Simulation summary

crystal & space group & case & theory & remark & result & observed \\
\hline
Sr2ZrNbO6 & P4/mmm & - & r²SCAN & - & density of states within about 0.2 eV of the Fermi level 0.239 states/eV per atom & - \\
SnSi$_3$Ge$_4$ & Amm2 & ε$_{biax}$ = -1.2% in the (001) plane & HSE & - & calculated band gap 0.52 eV & - \\
TaNb$_2$Ru$_9$ & Cmmm & - & r²SCAN & - & lattice constant a 5.479 Å; lattice constant b 16.44 Å; lattice constant c 3.878 Å; density 12.14 g/cm³; mean distance to the nearest neighbour 2.737 Å; shortest distance from Nb to its first shell of neighbours 2.737 Å & - \\
MnFeCoNi & P3m1 & - & GGA-PBEsol & - & energy of formation 0.00 eV/atom & - \\
AlGaB$_2$N$_4$ & P-42m & - & GGA-PBEsol & - & volume 8.2 Å³/atom & - \\
WTiRu$_2$O$_8$ & P2/m & [001] axis strained uniaxially by +1.5% & PET-MAD-S 1.6 (machine-learned potential) & - & volume 10.8 Å³/atom & - \\
GaB3N2As2 & Pmm2 & at 4 GPa & rVV10 & - & volume 13.4 Å³/atom & - \\
anatase TiO$_2$ & - & [110] axis strained uniaxially by -2% & SCAN & - & volume 11.4 Å³/atom & unstrained TiO2 (I41/amd): volume 11.17 Å³/atom (diffraction) \\
IrCuAs2I2 & P21/c & - & PBE+D3(BJ) & - & calculated band gap 0.00 eV & - \\
cubic Laves phase LaAl$_2$ & Fd-3m & - & GGA-PBE & - & energy of formation -0.51 eV/atom & formation enthalpy -150.7 kJ/mol \\
GaAlPSb & Pmm2 & ε$_{biax}$ = +1% in the (010) plane & DFT-LDA & - & energy relative to the unstrained cell 2.095 meV/atom; mean in-plane stress, positive in tension 1.415 GPa & - \\
RhNiCuAl$_3$ & Cmcm & - & SevenNet-0 (machine-learned potential) & doubtful: it relaxed to a cell whose proportions differ from the given one's by over 8% & volume 13.4 Å³/atom & - \\
gamma-Si3N4 & Fd-3m & -0.75% biaxial strain in the (001) plane & r²SCAN & doubtful & hole mass (harmonic mean over directions) 0.857 m_e & - \\
Mg$_2$Zn$_3$O$_5$ & R3m & pressure: 2 GPa & GGA-PBE & - & hole mass (harmonic mean over directions) 0.826 m_e & - \\
SnGe$_2$SiO$_8$ & Pmmm & - & GGA-PBE & - & lattice constant a 2.945 Å; lattice constant b 6.338 Å; lattice constant c 6.456 Å; density 5.789 g/cm³; mean distance to the nearest neighbour 1.879 Å & - \\
LiVO$_2$ & P4/mmm & - & CHGNet 0.3.0 (machine-learned potential) & not the ground state & volume 8.9 Å³/atom & - \\
Zr$_3$Mo$_3$C$_2$N$_4$ & P3m1 & - & optB86b-vdW & - & density of states within about 0.4 eV of the Fermi level 0.454 states/eV per atom & - \\
BiSb$_3$Se$_3$Te$_3$ & R3m & - & rev-vdW-DF2 & - & energy of formation -0.22 eV/atom & - \\
InGa$_3$Te$_2$Se$_2$ & P3m1 & ε$_{biax}$ = -1.6% in the (0001) plane & PBE+D3(BJ) & - & lowest optical phonon at the zone centre (negative if imaginary) 18.21 cm⁻¹ & - \\
MnFe$_4$Ni$_{11}$ & Cm & ε$_{biax}$ = +1.2% in the (010) plane & GGA-PBE & - & lattice constant a 8.089 Å; lattice constant b 3.495 Å; lattice constant c 12.98 Å; density 8.433 g/cm³; mean distance to the nearest neighbour 2.491 Å; shortest distance from Mn to its first shell of neighbours 2.511 Å & - \\
Cd4HgS5 & Imm2 & +3% biaxial strain in the (001) plane, other dimensions held & PET-MAD-S 1.6+D3(BJ) (machine-learned potential) & without LO-TO splitting & top optical phonon 268 cm-1 & - \\
SnSiC2 & P3m1 & - & GGA-PBE & without LO-TO splitting & top optical phonon 822 cm-1 & - \\
CdZnAsCl & P3m1 & - & r2SCAN+rVV10 & - & calculated band gap 0.00 eV & - \\
Y3ReB7 & Cmcm & -0.8% biaxial strain in the (001) plane & GGA-PBEsol & - & volume 11.5 Å³/atom & unstrained Y3ReB7 (Cmcm): volume 11.86 Å³/atom (diffraction) \\
ZrTiSe$_3$Te & - & 2D sheet & GGA-PBEsol & - & density of states within about 0.2 eV of the Fermi level 0.265 states/eV per atom & - \\
NbZrCrN$_3$ & I4mm & - & HSE & - & net moment 0.02 μB/atom & - \\
Si3P4 & I-43d & - & DFT-LDA & doubtful: it includes the strain energy of another functional's geometry & energy of formation 0.03 eV/atom & - \\
2H-SiC & P63mc & started as wurtzite & non-SCC DFTB (tight binding) & - & energy relative to the P3m1 structure 11.50 meV/atom & - \\
GePb$_7$ & P-43m & - & GGA-PBEsol & - & volume 38.3 Å³/atom & - \\
Sc$_2$InGaN$_4$ & Cmmm & - & GGA-PBE & - & bulk modulus 178 GPa & - \\
W$_2$MoReSe$_8$ & Pm & [100] axis strained uniaxially by -1.2% & PBE+D3(BJ) & - & longest distance from Mo to its first shell of neighbours 2.801 Å; mean transverse strain 0.336 % & - \\
2H-CuScO$_2$ & P6$_3$/mmc & - & GGA-PBE & - & volume 13.0 Å³/atom & volume 12.79 Å³/atom (300 K, diffraction) \\